Computed values

We ran HSE06+BSE on C$_{6}$H$_{16}$ClN (No. 159) (at 1 GPa) and found that its binding energy of the lowest direct exciton is 1.487 eV, its energy of the lowest bright exciton is 6.191 eV and its refractive index at 589 nm with excitons is 1.711. When C$_{14}$H$_{16}$N$_{2}$O$_{6}$ (No. 2) (at 8 GPa) is calculated with HSE06+D3(BJ), the theoretical smallest direct gap is 2.490 eV. We ran DFT (PBEsol) on Fe2PtNiN (P4/mmm) (at 5 GPa) and found that its theoretical band gap is 0.00 eV. We ran DFT (PBEsol) on zirconium vanadium oxide (ZrV$_{3}$O$_{8}$) (No. 8) and found that its energy of formation is -2.67 eV/atom. We ran r2SCAN meta-GGA on strontium molybdenum oxide (Sr$_{2}$MoO$_{5}$) (No. 107) (on the lattice of Ba2MoO5) and found that its theoretical band gap is 3.55 eV. When calcium palladium oxide (CaPd$_{4}$O$_{8}$) (No. 166) (on the lattice of BaPd4O8) is calculated with HSE06 hybrid DFT, the density of states within about 0.4 eV of the Fermi level is 0.482 states/eV per atom. When magnesium mercury zinc telluride (MgHg$_{2}$Zn$_{2}$Te$_{5}$) (No. 21) is calculated with PET-OMat-S (machine-learned potential), the energy of formation is -0.42 eV/atom. When tantalum nitride (Ta$_{3}$N$_{5}$) (No. 63) (+2.25% shear strain between [001] and [010]) is calculated with HSE06 hybrid DFT, the theoretical band gap is 2.22 eV. When Cu4AgGa (Cmmm) is calculated with HSE06 hybrid DFT, the theoretical band gap is 0.00 eV. We ran DFT (PBEsol) on Al$_{5}$P$_{2}$AsSb$_{2}$ (No. 119) and found that its lowest optical phonon at the zone centre (negative if imaginary) is 50.74 cm⁻¹. We ran HSE06+D3(BJ) on niobium tungsten zirconium sulfide (NbWZr$_{2}$S$_{8}$) (No. 156) (at 1 GPa) and found that its theoretical band gap is 0.00 eV. When Mg2GeO4 (I4/mmm) is calculated with DFT-LDA, the lowest optical phonon at the zone centre (negative if imaginary) is -219.9 cm⁻¹. We ran rSCAN on Hf$_{3}$Pt$_{4}$ intermetallic (No. 139) (remark: doubtful: it includes the strain energy of another functional's geometry) and found that its energy of formation is -1.06 eV/atom. When BaAgNaSe2 (Cmme) (on the lattice of BaAgCuSe2) is calculated with HSE06 hybrid DFT, the transverse speed of sound in a polycrystal is 1.906 km/s and the elastic Debye temperature is 218.5 K. When HfCrAl$_{6}$ intermetallic (No. 123) (spins parallel) is calculated with DFT (PBEsol), the volume is 15.5 Å³/atom. We ran DSH on scheelite ScVO$_{4}$ and found that its theoretical smallest direct gap is 4.957 eV. Experimentally, ScVO4 (I41/amd) has an optical gap of 3.49 eV (77 K, lowest band of the luminescence excitation spectrum).